- PtCo3Fe2 in Cmmm, No. 65: PET-OMat-S (machine-learned potential) volume per atom 12.2 Å³ per atom
- Zn3Cd4S7 in Imm2, No. 44: PBE volume per atom 23.4 Å³ per atom
- BiTlCs2Br6 in Fm-3m, No. 225: PET-OMat-S (machine-learned potential) volume per atom 44.4 Å³ per atom
- SnPbSTe in Pmm2, No. 25, +1% biaxial strain in the (001) plane: LDA volume per atom 29.5 Å³ per atom
- ReSSe in P-3m1: vdW-DF-cx volume per atom 18.2 Å³ per atom
- ZrCs2Cl3Br3 in R3m, No. 160, at 3 GPa: PBEsol volume per atom 28.4 Å³ per atom
- TaBiMg2N4 in I-4m2, No. 119: PBEsol volume per atom 12.0 Å³ per atom
- AlGaNAs in P3m1, No. 156, -0.8% biaxial strain in the (0001) plane: PET-MAD-S 1.6 (machine-learned potential) volume per atom 15.9 Å³ per atom
- IrPdGeSi in Pmn21, No. 31: PBE volume per atom 15.5 Å³ per atom
- LiMg2Ge in F-43m, No. 216: PET-OMAD-S (machine-learned potential) volume per atom 18.5 Å³ per atom
- BaB3C5 in Amm2, No. 38: SevenNet-l3i5 (machine-learned potential) volume per atom 14.0 Å³ per atom
- Ta2O5 in Pmmn, No. 59, -1% biaxial strain in the (001) plane: PBE volume per atom 14.0 Å³ per atom [experiment: unstrained Ta2O5 (Pmmm): volume = 12.73 Å³/atom (diffraction)]
- LiCs2SbI6 in Fm-3m, No. 225, at 1.5 GPa: r2SCAN volume per atom 40.0 Å³ per atom
- cubic Na2S, +1.6% biaxial strain in the (001) plane: PET-OMat-S (machine-learned potential) volume per atom 24.1 Å³ per atom [experiment: unstrained Na2S (Fm-3m): volume = 23.39 Å³/atom (diffraction)]
- AuCoSe4 in P21/c, No. 14, -2% biaxial strain in the (001) plane: PBE volume per atom 19.3 Å³ per atom
- HfTiO2S2 in Cmmm, at 16 GPa: PBE+U volume per atom 14.4 Å³ per atom
- BAl5N5P in P3m1, No. 156: PET-OMat-S (machine-learned potential) volume per atom 10.9 Å³ per atom
- RbTe2Se6 in R-3m, No. 166: LDA volume per atom 33.1 Å³ per atom
- LaAgOSe in P3m1: MACE-MPA-0 (machine-learned potential) (remark: doubtful) volume per atom 24.0 Å³ per atom
- ZnMgPI in P3m1, No. 156: PBEsol volume per atom 27.8 Å³ per atom
- In2Ga3TlSb6 in Pmm2: PBE volume per atom 34.0 Å³ per atom
- ZnGeN2 in R3m, No. 160: r2SCAN+rVV10 volume per atom 11.6 Å³ per atom [experiment: ZnGeN2 (Pna21): volume = 11.40 Å³/atom (diffraction)]
- ordered Ga0.125Al0.875 in Cmmm, No. 65, -1% uniaxial strain along [010]: MACE-MPA-0 (machine-learned potential) volume per atom 16.6 Å³ per atom
- B2AsSb in P3m1, No. 156, -0.8% biaxial strain in the (0001) plane: PW91 volume per atom 16.3 Å³ per atom